formula & symmetry & case & lab value & method & remark & result \\
\hline
K3AlF6 & Fm-3m & started as Fm-3m & - & HSE06 & - & calculated direct gap E_g,dir 8.557 eV \\
SnGa₂MgN₄ & No. 25 & ε_[010] = -2.4%, uniaxial & - & HSE06 & - & calculated direct gap E_g,dir 1.797 eV; strain energy per atom 5.233 meV per atom; axial stress under uniaxial loading (tensile positive) -5.571 GPa \\
Ag₃AsO₄ & No. 161 & ε_[11-20] = +1%, uniaxial & unstrained Ag3AsO4 (P-43n): band gap = 1.6 eV (powder) & GW (G0W0@HSE06) & - & calculated direct gap E_g,dir 1.963 eV \\
Au₃Rb₂CsSb₂ & No. 166 & in the unit cell of CsK₂Au₃Sb₂ & - & HSE12 & - & calculated direct gap E_g,dir 1.839 eV; median optical transition energy E_med 3.666 eV \\
SnGe2SeTe2 & Cm & - & - & HSE06@PBE & - & calculated direct gap E_g,dir 0.702 eV \\
WSSe & No. 6 & - & WSSe (alloy, P63/mmc): optical gap = 1.77 eV (1 layer, micro-photoluminescence peak) & GFN1-xTB (tight binding) & doubtful: it relaxed to a cell whose proportions differ from the given one's by over 8% & calculated direct gap E_g,dir 1.610 eV \\
Zr₂₇O₄₉ & No. 156 & +1.6% equibiaxial strain in (11-20) & - & r2SCAN+SOC & - & calculated direct gap E_g,dir 0.481 eV \\
Zn₄SSe₃ & No. 156 & - & - & HSE03 & - & calculated direct gap E_g,dir 2.398 eV \\